C8H16N2O8S2 (space group P-1), at 2 GPa by rVV10 => cell volume per atom 8.4 Å3/atom [measured: C8H16N2O8S2 (P-1) at ambient pressure: volume 9.32 Å³/atom (295 K, diffraction)]
Ba3Al2O6 (space group I4/mmm) by MACE-MPA-0 (machine-learned potential) => cell volume per atom 15.3 Å3/atom
Nb2Sn (space group I4/mmm) by PBEsol => elastic stiffness coefficient c13 112.2 GPa, elastic stiffness coefficient c33 289.5 GPa, elastic stiffness coefficient c44 91.97 GPa, Poisson's ratio from the Hill-averaged bulk and shear moduli 0.280, polycrystalline P-wave velocity 5.575 km s⁻¹, transverse sound velocity v_t of the polycrystalline aggregate 3.081 km s⁻¹
hexagonal NaInBiH (space group P63mc, #186) by LDA (VWN) (remark: doubtful: the gap is so narrow that the bands may be crossed or inverted) => calculated band gap 0.06 eV
ZrNbSiGe (space group Pmmm), -1% biaxial strain in the (100) plane by r²SCAN => calculated band gap 0.00 eV
monoclinic Ca2LaInS4 (space group P2/m, #10), +2.4% biaxial strain in the (001) plane by r2SCAN0 => calculated band gap 1.35 eV
trigonal PdPt2NiGe2 (space group P3m1, #156), at 3 GPa by LDA => D(E) averaged from about 0.2 eV below to about 0.2 eV above E_F 0.386 states/eV per atom
tetragonal NaAu3ZrTe4 (space group P-42m, #111), -1.2% biaxial strain in the (100) plane by PBEsol (remark: doubtful) => hole effective mass (harmonic mean over directions) 0.593 m₀